Simulation summary

| crystal | space group | theory | calculated Eg [eV] | observed |
|---|---|---|---|---|
| copper niobium oxide (CuNbO3) | #12 | HSE06 | 2.23 | CuNbO3 (Pc): band gap 1.57 eV (powder, diffuse reflectance) |